## Ca₂GeS₄ in #40
DFT (r2SCAN) results
remark: has imaginary modes
most imaginary phonon frequency: -38 cm-1
highest phonon frequency: 423 cm-1
highest longitudinal phonon frequency at gamma: 423 cm-1

## EuCuSeF in #129
DFT (r2SCAN) results
volume: 17.7 Å³/atom
observed: volume 18.14 Å³/atom (diffraction)

## Nb₂Co₇ in #69
DFT (r2SCAN) results
magnetic moment: 1.08 μB/atom

## CaSn₃ in #221
PBEsol+SOC results
resistivity rise at 300 K: 0.34 % per K
resistivity at 77 K: 4.7 μΩ cm
resistivity of 8nm wire along best of three axes at 300 K: 45 μΩ cm
current weighted mean free path at 300 K: 10 nm
Drude lifetime at 300 K: 9.7 fs
electronic thermal conductivity by Wiedemann Franz at 300 K: 33 W/(m K)

## zirconium diselenide in #166
HSE06+SOC results
undoped Seebeck coefficient with scattering by density of states (600 K): 337 μV/K
undoped Seebeck coefficient with scattering by density of states (900 K): 173 μV/K

## Fe5Si2B in I4/mcm
DFT (r2SCAN) results
remark: has imaginary modes; without LO-TO splitting
highest zone-center phonon: 505 cm-1

## melilite-type Sr₂MnSi₂O₇
r2SCAN+U results
rms displacement along one axis at 0 K (Sr): 0.043 Å
rms displacement along one axis at 0 K (Mn): 0.045 Å
rms displacement along one axis at 0 K (Si): 0.043 Å
rms displacement along one axis at 0 K (O): 0.061 Å

## CsZn₄(BO₃)(PO₄)₂ in #11
DFT (r2SCAN) results
electron Frohlich coupling: 3.36
electron polaron binding: 142 meV
electron polaron mass: 1.0 m_e
hole Frohlich coupling: 15.3
mean longitudinal polar phonon: 40 meV

## SrCaSn in #62, conduction-band electrons
HSE06+SOC results
Seebeck coefficient at 600 K (doping 1e+18 per cm³): -489 μV/K
Seebeck coefficient at 600 K (doping 1e+19 per cm³): -303 μV/K
Seebeck coefficient at 600 K (doping 1e+20 per cm³): -163 μV/K
Seebeck coefficient at 600 K (doping 1e+21 per cm³): -76 μV/K

## iron(III) phosphite in #176
r2SCAN+U results
rms displacement along one axis at 0 K (Fe): 0.044 Å
rms displacement along one axis at 0 K (H): 0.131 Å
rms displacement along one axis at 0 K (P): 0.045 Å
rms displacement along one axis at 0 K (O): 0.064 Å

## ZrSi₂O₆ in #15
DFT (r2SCAN) results
isochoric specific heat at 298 K: 0.591 J/(g K)

## BaCd₂ in #74
DFT (r2SCAN) results
resistivity rise at 300 K: 0.34 % per K
resistivity at 77 K: 18 μΩ cm
resistivity of 8nm wire along best of three axes at 300 K: 92 μΩ cm
current weighted mean free path at 300 K: 4.9 nm
Drude lifetime at 300 K: 8.0 fs
electronic thermal conductivity by Wiedemann Franz at 300 K: 9.6 W/(m K)

## Cu₂HgGeTe₂S₂ in #42
DFT (r2SCAN) results
formation energy: -0.21 eV/atom

## NdP5 in P21/m, at 300 K
DFT (r2SCAN) results
frequency below which heat is carried in 100 nm grains (50%): 72 cm-1
frequency below which heat is carried in 100 nm grains (90%): 163 cm-1

## Ba4Nb2O9 in P63/m
DFT (r2SCAN) results
electronic permittivity: 3.75
ionic permittivity: 14.2
refractive index: 1.94
birefringence: 0.111
reflectance below the gap: 0.102
electronic polarisability: 30.4 Å³ per formula unit

## Tl₂TeBr₆ in #128, conduction-band electrons
r2SCAN+SOC results
highest power factor over relaxation time (with a coefficient of at least 100 microvolt per K, 300 K): 7.3 ×10¹⁰ W/(m K² s)